Q: What does rigid-ion Morse (force field) give for orthorhombic MgO₃Zn₂ [Cmc2₁]?
A: The mean atomic volume is 12 Å^3/atom.

Q: What does DFT (PBEsol) give for monoclinic Al₄CdSe₈Zn [C2]?
A: The effective mass of electrons is 0.18 m_e.

In experiments on Cu2O (Pn-3m), the Poisson's ratio is 0.454 (single crystal, ultrasonic), the longitudinal speed of sound is 4.5 km/s (single crystal) and the Debye temperature is 182 K (298 K, from Debye-Waller factor, using heavy-atom mass only, X-ray diffraction).
Q: What does DFT (PBEsol) give for Cu2O [Pn-3m]?
A: The VRH Poisson's ratio is 0.480, the polycrystalline longitudinal elastic wave velocity v_l is 4.679 km/s, the transverse acoustic velocity v_T in polycrystalline form is 0.918 km/s and the Debye temperature derived from elastic moduli is 134.5 K.

Q: What does DFT (PBEsol) give for CsGeFI2 [Pm]?
A: The mean first-shell distance at the F site is 1.851 Å.

Task: estimate the DFT (PBE) result for trigonal CoCuNi [P3m1] (-2% uniaxial strain along [1-100]).
Answer: calculated E_gap 0.0 eV

In the lab, GaSb (F-43m) shows a highest zone-centre phonon of 226 cm⁻¹ (by Raman scattering, on a bulk sample).
Q: What does DFT-LDA give for zinc-blende GaSb [F-43m] (+0.8% biaxial strain in the (110) plane) (remark: without LO-TO splitting)?
A: The ω_max(Γ) is 223 1/cm.

Experiment gives MgFe2O4 (P4122) a volume of 9.98 Å³/atom (diffraction).
Task: estimate the SevenNet-l3i5 (machine-learned potential) result for tetragonal magnesium ferrite (MgFe₂O₄) [I4₁/amd] (remark: doubtful).
Answer: mean atomic volume 11 Å^3/atom

Q: What does DFT (PBEsol) give for rhombohedral S₃TeTi₂ [R-3m]?
A: The formation energy is -1.2 eV atom⁻¹.